Simulation summary

Task: estimate the SevenNet-l3i5 (machine-learned potential) result for a freestanding sheet of tin monoxide (ε_biax = +1% in plane).
Answer: lowest optical-branch frequency at the BZ center (negative for an imaginary mode) 89.57 cm^-1

Task: estimate the PET-MAD-S 1.6 (machine-learned potential) result for NbBi (space group I41md) (+0.8% biaxial strain in the (001) plane).
Answer: energy relative to the unstrained structure 2.204 meV per atom and average in-plane normal stress (+ tensile, − compressive) 1.897 GPa

Q: What does PBE give for Hf2BO (space group R-3m)?
A: The E_f is -1.6 eV atom⁻¹.

Q: What does PBE+D3 give for luzonite-type In3GaAs4 (space group P-43m)?
A: The V/N is 27 Å3/atom.

Q: What does WC give for LaCu2In (space group Fm-3m) (uniaxial strain ∥ [111]: -4.5%)?
A: The V/N is 19 Å3/atom.
When unstrained LaCu2In (Fm-3m) is measured, the volume is 20.04 Å³/atom (diffraction).

Q: What does r²SCAN give for Mo3CrN4 (space group C2/m) (under 10 GPa pressure)?
A: The calculated energy band gap is 0.0 eV.

Q: What does rSCAN give for PbHf2W2S6 (space group P4/mmm) (remark: doubtful: it includes the strain energy of another functional's geometry)?
A: The E_f is -0.8 eV atom⁻¹.

Task: estimate the LDA result for Al3B3N5P (space group Amm2).
Answer: near-Fermi-level density of states (DOS, window half-width ≈ 0.4 eV) 0.115 states/eV per atom